DFT results

[MACE-MPA-0 (machine-learned potential)] CuCoV (space group I4mm, no. 107): average volume per atom = 12.0 Å^3/atom
[DFT (PBEsol)] Al2Se3 (space group R3, no. 146), As_Se defect (site 2 of 4), 1 in 24 (remark: doubtful: the moment doesn't fit the electron count, so bands are partly filled on this k-mesh): total spin moment per cell = 0.860 μB, largest on-site spin moment = 0.061 μB
[DFT (PBEsol)] CuPt-ordered InGaSb2 (space group R3m), (11-20) surface, 6.7 Å film: electron affinity χ = 4.59 eV
[DFT (PBEsol)] NbN (space group P-3m1, no. 164), Cl_N defect, 1 in 18: near-Fermi-level density of states (DOS, window half-width ≈ 0.4 eV) = 0.334 states/eV per atom
[DFT (r2SCAN)] BaSi6N8O (space group Cm, no. 8), vanadium incorporated on the Si sublattice (next to 3 N and 1 O), 1 in 12: lattice parameter a = 10.93 Å, b lattice parameter = 8.193 Å, cell length c = 4.881 Å, mean distance between the dopant and its 4 nearest neighbours = 1.819 Å, per-atom volume change ΔV/V0 = 2.230 %
[r2SCAN+rVV10] Al2Ga2P3As(010) slab (space group Cm, no. 8), 3.9 Å film: ionisation energy = 5.98 eV
[DFT (LDA)] reidite (ZrSiO4) (space group I41/a), (001) surface, 8.0 Å film: ionisation energy = 7.71 eV
[DFT (r2SCAN)] TiNbAl6 (space group Cmmm) (remark: doubtful: it includes the strain energy of another functional's geometry): energy of mixing ΔE_mix (reference states: NbAl3 and TiAl3, both in space group I4/mmm) = 2.661 meV/atom
[DFT (r2SCAN)] delafossite AlCuO2 (space group R-3m, no. 166), Ge_Al defect, 1 in 7: lattice parameter a = 2.848 Å, cell length c = 17.29 Å, mean distance between the dopant and its 6 nearest neighbours = 1.915 Å, per-atom volume change ΔV/V0 = 2.262 %
[PET-OMat-S (machine-learned potential)] Ni3Co (space group I4/mmm, no. 139): lowest Γ-point phonon frequency excluding acoustic modes (imaginary reported as negative) = 207.6 cm^-1
[rev-vdW-DF2] TlSe-type InTlSe2: enthalpy of formation = -0.53 eV atom⁻¹
[DFT (PBE)] BiNaS2(11-20) slab (space group R-3m, no. 166), 16.3 Å film: electron affinity χ = 3.31 eV
[DFT (PBEsol)] PtZn, (001)-oriented film, about 7 Å thick, with Hg for the outermost Pt: average nearest-neighbor distance = 2.547 Å, geometric thickness (center to center of the outermost atoms) = 6.319 Å, minimum distance d_min from a substitution site to any atom in the rest of the slab = 2.605 Å
[r2SCAN+D3(BJ)] Ga4AlP5 (space group Imm2), (100) surface, 3.9 Å film: computed energy band gap = 2.25 eV
[vdW-DF-cx] Ru6NbTa (space group P4/mmm, no. 123): near-Fermi-level density of states (DOS, window half-width ≈ 0.4 eV) = 1.064 states/eV per atom
[DFT (PBE)] GaAl3B2P6 (space group Cm), Ni substituting for Al (site 2 of 3), 1 in 9: lattice parameter a = 13.60 Å, b lattice parameter = 3.546 Å, cell length c = 8.813 Å, mean distance between the dopant and its 4 nearest neighbours = 2.192 Å, per-atom volume change ΔV/V0 = -2.039 %
[hybrid DFT (HSE06)] Ge5Si(11-20) slab (space group P3m1, no. 156), 4.0 Å film, hydrogen-capped: electron affinity χ = 2.80 eV
[hybrid DFT (HSE06)] α-cristobalite SiO2(100) slab, 5.0 Å film: ionisation energy = 9.91 eV [observed: SiO2 (amorphous): ionisation energy = 9.4 eV]
[DFT (PBE)] LaFeSi (space group P4/nmm), (100) surface, 8.1 Å film (remark: doubtful): electron work function = 2.84 eV [observed: LaFeSi (P4/nmm): work function = 3.2 eV (powder)]
[DFT (PBE)] LiAg (space group P4/mmm) (remark: doubtful): near-Fermi-level density of states (DOS, window half-width ≈ 0.4 eV) = 0.274 states/eV per atom
[DFT (PBEsol)] Al2NP (space group P3m1): enthalpy of formation = -0.68 eV atom⁻¹
[DFT (r2SCAN)] WZ InP(11-20) slab, 4.1 Å film: E_surf = 0.55 J/m^2 [observed: InP (F-43m): surface energy = 0.86 J/m² ((110) face, fracture surface energy)]
[DFT (PBEsol)] Mg4SiGe3N8 (space group P1, no. 1): hole conductivity effective mass (directional harmonic mean) = 1.808 m₀
[DFT (PBEsol)] Al2YSi2(11-20) slab (space group P-3m1, no. 164), 6.3 Å film: average nearest-neighbor distance = 2.565 Å, slab thickness between the outermost nuclei = 4.492 Å, minimum distance between any two atoms = 2.479 Å